| Crystal | Space group | System | Method | Remark | Theoretical E_gap [eV] | experiment |
|---|---|---|---|---|---|---|
| LiTlZrF6 | P312 | +3% biaxial strain in the (0001) plane | PBEsol0 | - | 7.66 | - |
| triclinic KS3Sn | P-1 | - | DFT (r2SCAN) | - | 1.78 | - |
| tetragonal MgSSe2Zn2 | I-4m2 | biaxial ε_∥ = +1%, (100) plane | BEEF-vdW | - | 1.72 | - |
| monoclinic AlGa2O6Sc | C2/m | - | hybrid DFT (HSE06) | - | 3.59 | - |
| Ti4VIr3 | I4/mmm | - | HISS | - | 0.00 | - |
| trigonal Na2PbSe2 | P-3m1 | - | hybrid DFT (HSE06) | - | 2.06 | - |
| trigonal Al2LaLuO6 | P3m1 | - | hybrid DFT (HSE06) | - | 3.99 | - |
| orthorhombic AgGaSn | Fmmm | - | hybrid DFT (HSE06) | - | 0.00 | - |
| rhombohedral ClSbSe | R3m | - | DFT (LDA) | - | 0.80 | - |
| hexagonal AlC2InV4 | P-6m2 | - | hybrid DFT (HSE06) | - | 0.00 | - |
| Ca6Si2SO | C2/m | - | PBEsol+D3(BJ) | - | 0.51 | - |
| cubic Ba2BiO6Sn | Fm-3m | - | LDA (VWN) | - | 0.00 | - |
| monoclinic Cu2GeS3 | Cc | +1.5% biaxial strain in the (010) plane, other dimensions held | rVV10+U | - | 0.56 | unstrained Cu2GeS3 (Cc): band gap = 1.65 eV (powder, 295 K, quantum-efficiency edge) |
| rhombohedral GaInO3 | R3c | biaxial ε_∥ = +0.75%, (0001) plane | AM05 | - | 1.71 | unstrained GaInO3 (β-Ga2O3 type, C2/m): band gap = 3.3 eV (approximate) |
| tetragonal Ba4BiITe2 | I4/mmm | - | PBE0+SOC | - | 1.22 | - |
| orthorhombic copper metagermanate | Pmma | biaxial ε_∥ = -1%, (001) plane | PBEsol+SOC | not the ground state | 0.00 | unstrained CuGeO3 (Pmma): optical gap = 3.5 eV (roughly, at an unstated temperature, from the absorption edge) |